* La2WC2 [P42/mnm]: DFT-r2SCAN bulk modulus 122 GPa
* ordered W0.75Mo0.25 [I4/mmm, tetragonal]: DFT-r2SCAN bulk modulus 308 GPa
* Rb2N3I [P4/mbm, tetragonal]: r2SCAN+rVV10 bulk modulus 20 GPa
* ScNaRb2Sb2 [Ibam, orthorhombic]: r2SCAN+rVV10 bulk modulus 22 GPa
* Fe2NbB4 [Immm, orthorhombic]: DFT-r2SCAN bulk modulus 243 GPa
* GaRuTa6 [Pm-3, cubic]: DFT-r2SCAN bulk modulus 219 GPa
* CrAlLi2O4 [P2/m, monoclinic]: r2SCAN+U bulk modulus 148 GPa
* NiSc2 [Fd-3m, cubic]: DFT-r2SCAN bulk modulus 90 GPa
* Rh4Mn3Sb [I4/mmm, tetragonal]: DFT-r2SCAN bulk modulus 185 GPa
* ScSbS3 [P21/m]: r2SCAN+rVV10 bulk modulus 36 GPa
* Cu2Ni8Co [C2/m, monoclinic]: DFT-r2SCAN bulk modulus 207 GPa
* triiron tetraselenide [C2/m, monoclinic]: DFT-r2SCAN bulk modulus 28 GPa
* LiVO5Te [P212121, orthorhombic]: DFT-r2SCAN bulk modulus 40 GPa
* Al9Ag2La3 [Immm, orthorhombic]: DFT-r2SCAN bulk modulus 77 GPa
* MgGaSnS4 [Imma]: DFT-r2SCAN bulk modulus 73 GPa
* C8H14O8 [P-1, triclinic]: r2SCAN+rVV10 bulk modulus 18 GPa
* IrGdSi [Pnma, orthorhombic]: DFT-r2SCAN bulk modulus 141 GPa
* Zr4Sr4O11 [Pm, monoclinic]: DFT-r2SCAN bulk modulus 140 GPa
* Sn6CuCa2 [Amm2, orthorhombic]: DFT-r2SCAN bulk modulus 48 GPa
* VMgSi2O6 [C2/c, monoclinic]: r2SCAN+U bulk modulus 124 GPa
* ZnNiV [Pmmn, orthorhombic]: DFT-r2SCAN bulk modulus 159 GPa
* chromium silicon tritelluride [R-3, rhombohedral]: r2SCAN+rVV10 bulk modulus 31 GPa [experimental value: bulk modulus 37 GPa]
* Sn2Ag2YLa [P3m1, trigonal]: DFT-r2SCAN bulk modulus 72 GPa
* NbTa6 [R-3, rhombohedral]: DFT-r2SCAN bulk modulus 198 GPa
* CrFe5Al6 [Cmmm]: DFT-r2SCAN bulk modulus 120 GPa
* francium chloride [Pm-3m, cubic]: r2SCAN+rVV10 bulk modulus 21 GPa
* Zn3NiLa4 [P4/mmm, tetragonal]: DFT-r2SCAN bulk modulus 53 GPa
* Fe2Pd8Te [C2/m]: DFT-r2SCAN bulk modulus 156 GPa
* iron digermanide [C2/m, monoclinic]: DFT-r2SCAN bulk modulus 105 GPa
* Al3Ir2NiTiSc2 [Amm2, orthorhombic]: DFT-r2SCAN bulk modulus 148 GPa
* ZrScP [P-62m, hexagonal]: DFT-r2SCAN bulk modulus 127 GPa
* GaLa3O6 [Cmc21, orthorhombic]: DFT-r2SCAN bulk modulus 124 GPa